According to PBE+D3, a (111)-oriented surface of Cu (16.8 Å thick film) (remark: doubtful: it includes the strain energy of another functional's geometry) has a γ_surf of 2.07 J/m2. In the lab, Cu (Fm-3m) shows a mean surface energy of 1.67 J/m² (solid-vapour, used for boundary data at 1065 C).
According to PBEsol, the Te_Br defect in a sheet of AuBr (with 5.56% tellurium) (remark: doubtful: the cells may differ in a second way, such as a distortion that only some of them made, so their differences needn't come from the stated change) has a calculated max. energy gap near EF of 1.661 eV and a calculated HOMO-LUMO gap of 0.151 eV.
According to r2SCAN, the Pb_Mo defect (next to 4 Mo and 4 W) in WMo2 (C2/m) (with 4.17% lead) has a lattice constant a of 9.516 Å, a unit cell dimension b of 4.481 Å, a cell length c of 5.495 Å, an average distance from the impurity site to the 8 nearest atoms of 2.826 Å and a volumetric strain based on volume per atom of 1.178 %.
At the rSCAN level, the (111) surface of cubic SrF2 (Fm-3m) (6.8 Å film) shows a valence band maximum below the vacuum level of 8.13 eV. Experiment gives SrF2 (Fm-3m) an ionisation energy of 10.96 eV (printed as work function, counted from valence band top).
According to PBE, the I_Te defect in Mg2TeSe (P-4m2) (sublattice concentration 1/8) has a lattice constant a of 4.434 Å, a cell length c of 6.269 Å, an average distance from the impurity site to the 4 nearest atoms of 2.996 Å and a volumetric strain based on volume per atom of 0.966 %.
At the HSE06 level, a sheet of CrOCl (Pmmn) (2-layer) shows a calculated band-gap energy of 3.32 eV. In the lab, bulk CrOCl (Pmmn) shows a band gap of 2.8 eV (bulk).
According to PBE, In6As4SbP (Cm) has a mean atomic volume of 30.1 Å³/atom.
According to rev-vdW-DF2, WMoTe4 (Pmn21) has a D(E) averaged from about 0.4 eV below to about 0.4 eV above EF of 0.303 states/eV per atom.
At the HSE06 level, Al4P3As (R3m) shows a calculated lowest direct bandgap of 3.017 eV.
At the PBE level, Ga5AlN4P2 (P3m1) shows a heat of formation of -0.33 eV per atom.
According to PBE, a sheet of NbSTe has a D(E) averaged from about 0.4 eV below to about 0.4 eV above EF of 0.620 states/eV per atom.
At the PBE level, a (100)-oriented surface of Ti2CSi (P21/m) (4.7 Å thick film) shows an E_vac − EF of 4.35 eV.
According to GFN1-xTB (tight binding), a sheet of W2ZrMoSe8 has an average in-plane Young's modulus of the sheet of 66.51 N/m.
According to r2SCAN, Fe3Co2Pt (Cmmm) has a calculated band-gap energy of 0.00 eV.
According to SevenNet-l3i5 (machine-learned potential), a sheet of 1T-CrTe2 (P-3m1) (1 layer) (remark: doubtful: it includes the strain energy of another functional's geometry) has a heat of formation of -0.21 eV per atom.
According to PBE+D3(BJ), AgCl (R-3m) (under +2.4% of biaxial strain in the (111) plane) has a calculated max. energy gap near EF of 1.103 eV and a calculated HOMO-LUMO gap of 1.103 eV. Experiment gives unstrained AgCl (Fm-3m) a band gap of 3.25 eV.
According to PET-MAD-S 1.6 (machine-learned potential), Pd2GeSi (Pmc21) has a heat of formation of -0.45 eV per atom.
According to PBEsol, a (001)-oriented surface of CoPtSi2 (P21) (9.6 Å thick film) has an E_vac − EF of 5.12 eV.
According to PBEsol, Ga2PSb (P3m1) (remark: doubtful: it includes the strain energy of another functional's geometry) has a heat of formation of -0.17 eV per atom.
According to r2SCAN+rVV10, a sheet of In3GaSe3S (Pm) (2-layer) has an electron band mass of 0.18 m_e.
At the LAK level, a (0001)-oriented surface of LuOF (R-3m) (18.6 Å thick film) shows a calculated lowest direct bandgap of 5.269 eV.
At the r2SCAN+rVV10 level, a sheet of α-SnSe (1 ML) shows an EA of 3.32 eV. As measured, SnSe (orthorhombic (GeS-type, Pnma)) has an electron affinity of 4.03 eV ((100) face, photoemission plus optical absorption).
At the PBEsol level, the Bi_Sb defect in schafarzikite-type NiSb2O4 (sublattice concentration 1/8) (remark: not the ground state) shows a net spin magnetic moment per cell of 7.999 Bohr magnetons and a maximum atom-resolved spin moment of 1.523 Bohr magnetons.
At the LAK level, the Nb_Zr defect (site 1 of 2) in Mg3Zr3Tl2 (Amm2) (with 16.7% niobium) shows a D(E) averaged from about 0.4 eV below to about 0.4 eV above EF of 0.577 states/eV per atom.
According to r2SCAN, GeSiO4 (Cmmm) has a heat of formation of -2.37 eV per atom.
According to PBEsol, a neutral Mn-on-Cr antisite in CrMnO4 (Cmmm) (24-atom cell) has a D(E) averaged from about 0.4 eV below to about 0.4 eV above EF of 0.350 states/eV per atom, a DOS spin polarization near EF of -49.45 %, a net spin magnetic moment per cell of 2.951 Bohr magnetons and a maximum atom-resolved spin moment of 2.508 Bohr magnetons.
According to PBEsol+D3(BJ), a sheet of 1T-SnSe2 (P-3m1) (1 layer) has a valence band maximum below the vacuum level of 5.99 eV.
According to PBEsol, the (100) surface of KLaTiO4 (P4/nmm) (7.6 Å film) has a γ_surf of 0.84 J/m2.
At the PBE+D3(BJ) level, a neutral Mo vacancy (site 1 of 2) in W2Mo2SSe7 (Cm) (24-atom cell) shows a calculated HOMO-LUMO gap of 0.000 eV.
According to PBEsol, a (100)-oriented surface of Nb4V2C3N3 (C2/m) (13.7 Å thick film) has a γ_surf of 2.60 J/m2.
According to GFN1-xTB (tight binding), Mo3ReS6Se2 (Cm) (remark: doubtful: it relaxed to a cell whose proportions differ from the given one's by over 8%) has a D(E) averaged from about 0.4 eV below to about 0.4 eV above EF of 0.246 states/eV per atom.
At the r2SCAN+D3(BJ) level, a (10-10) film of ScCuSi (about 11 Å thick (on the ordered crystal's own axes)) shows a D(E) averaged from about 0.2 eV below to about 0.2 eV above EF of 0.252 states/eV per atom.